Task: estimate the HSEsol result for rhombohedral CsLi3TiS4 in R3m, No. 160.
Answer: theoretical Eg (with SOC) 4.00 eV and signed distance to the hull of all other phases (positive above) 46 meV atom⁻¹

Q: What does r2SCAN meta-GGA give for cubic Sr7V8O24 in Pm-3m, No. 221?
A: The theoretical Eg (with SOC) is 0.16 eV.

Q: What does HSE06 hybrid DFT give for tetragonal NaLi3Ga4Te8 in P-4, No. 81?
A: The theoretical Eg (with SOC) is 2.20 eV, the density ρ is 4.45 g cm⁻³ and the signed distance to the hull of all other phases (positive above) is 13 meV atom⁻¹.

Q: What does HSE06 hybrid DFT give for monoclinic PbMgCd4O2(OH)6F4 in Pm, No. 6?
A: The theoretical Eg (with SOC) is 2.27 eV.

In experiments on Cs3Sb2Br9 (P-3m1), the optical gap is 2.3 eV (powder).
Q: What does HSE06 (with r²SCAN's spin-orbit coupling added) give for trigonal Cs3Sb2Br9 in P-3m1, No. 164 (gap: HSE06, wavelength: 589, thickness: 500)?
A: The theoretical Eg (with SOC) is 2.32 eV and the theoretical direct–fundamental bandgap difference ΔEg with spin-orbit coupling (SOC) is 0.06 eV.

Q: What does r2SCAN meta-GGA give for KBa11Ti9V3N24 in Cmm2?
A: The theoretical Eg (with SOC) is 0.20 eV.

Task: estimate the HSE06 hybrid DFT result for Na15CaIn4O9F11 in Pm.
Answer: theoretical Eg (with SOC) 1.91 eV

Q: What does HSE06 hybrid DFT give for tetragonal Hf4Zr3GeO16 in I-4m2, No. 119?
A: The theoretical Eg (with SOC) is 5.65 eV, the density ρ is 8.37 g cm⁻³ and the signed distance to the hull of all other phases (positive above) is 47 meV atom⁻¹.